SrAgBi (P63/mmc) | PET-OMAD-S (machine-learned potential) | formation enthalpy: -0.62 eV per atom
HfN (P6₃/mmc, hexagonal), uniaxial ε_[0001] = +2.4%, ε⊥ = 0 | PET-OMAD-S (machine-learned potential) | energy relative to the unstrained structure: 8.506 meV per atom | σ_uniaxial (tensile > 0): 9.662 GPa
Hf₆BSnSi (P-6, hexagonal) | PET-OMat-S (machine-learned potential) (remark: without LO-TO splitting) | ω_max(Γ): 511 cm-1
PbCaHfSnO₆ (F-43m, cubic) | vdW-DF-C09 | formation enthalpy: -2.52 eV per atom
ordered Si₃.₅Ge₁.₅C₂ (R3m, rhombohedral), at 1.5 GPa | rev-vdW-DF2 | near-Fermi-level density of states (DOS, window half-width ≈ 0.4 eV): 0.238 states/eV per atom
NbW2MoSi8 (Cmmm), -1.5% biaxial strain in the (100) plane | PET-OMat-S (machine-learned potential) | volume: 13.6 A^3/atom
W₇Co (C2/m, monoclinic) | SevenNet-0 (machine-learned potential) (remark: not the ground state) | volume: 15.6 A^3/atom
ordered Sn₀.₅Ge₂.₅Pb₂ (I-4m2, tetragonal) | SevenNet-0 (machine-learned potential) | softest optical mode frequency at q = 0 (negative if unstable): 22.82 cm-1
ordered Sn₀.₂₅Si₀.₇₅ (P-4m2, tetragonal) | GW (G0W0 from PBEsol) | computed direct band gap: 0.884 eV
GaAl₂N₃ (P3m1, trigonal), -3% (0001) biaxial strain, out-of-plane dimension fixed | PET-MAD-S 1.6+D3(BJ) (machine-learned potential) | energy relative to the unstrained structure: 32.07 meV per atom | average in-plane stress (σxx + σyy)/2 (tensile > 0): -17.27 GPa
YTl₂GaSe₄ (P2/m, monoclinic) | DFT-PBEsol | crystallographic density Dx: 7.044 g cm⁻³ | mean NN distance: 2.825 Å | unit-cell edge length a: 6.973 Å | b-axis lattice constant: 3.952 Å | c lattice constant: 7.556 Å | lattice angle β of the conventional cell: 90.00 °
ordered Sn₀.₁₂₅Si₀.₈₇₅ (Cm, monoclinic), [100] axis strained uniaxially by +1.5% | DFT-PBEsol | energy relative to the unstrained structure: 1.971 meV per atom | σ_uniaxial (tensile > 0): 1.964 GPa
InAlPSb (R3m, rhombohedral), -1% isotropic strain within the (0001) plane | hybrid DFT (HSE06) | computed Eg: 0.75 eV
HfW₂GeO₈ (P4/mmm, tetragonal) | DFT-PBEsol | volume: 10.1 A^3/atom
MgCdZn₂O₄ (P3m1, trigonal) | DFT-PBEsol | electron effective mass: 0.14 m_e
BiSbSe₃ (R3m, rhombohedral) | hybrid DFT (HSE06) | computed direct band gap: 0.345 eV
ordered Mg₀.₅Zn₀.₅Se (P3m1, trigonal) | DFT-PBE | volume: 25.2 A^3/atom
Pt, -1.5% (001) biaxial strain, out-of-plane dimension fixed | WC | near-Fermi-level density of states (DOS, window half-width ≈ 0.2 eV): 1.797 states/eV per atom | average vF: 4.253 10⁵ m/s
zinc-blende InP (F-43m), +1% uniaxial strain along [111] | PBE+D3(BJ) | volume: 25.9 A^3/atom [measured: unstrained InP (F-43m): volume = 25.03 Å³/atom (diffraction)]
Mg₂Pb (Fm-3m, cubic) | DFT-PBEsol | volume: 26.9 A^3/atom [measured: volume = 26.38 Å³/atom (293 K, diffraction)]
Li₂CdSiO₄ (C2/m, monoclinic), -2.4% isotropic strain within the (001) plane | DFT-PBEsol | volume: 9.3 A^3/atom [measured: unstrained Li2CdSiO4 (Pnma): volume = 11.11 Å³/atom (diffraction)]
In₄Ga₃P₆As (Cm, monoclinic), sheared by +3.38% between the [010] and [100] axes | DFT (r2SCAN) | computed direct band gap: 1.113 eV
NiClI, sheet, +0.5% equibiaxial in-plane strain | HSE03 | net magnetization: 0.67 μB/atom
SnCd₂Se₂Te (P-3m1, trigonal) | RPBE | near-Fermi-level density of states (DOS, window half-width ≈ 0.2 eV): 0.120 states/eV per atom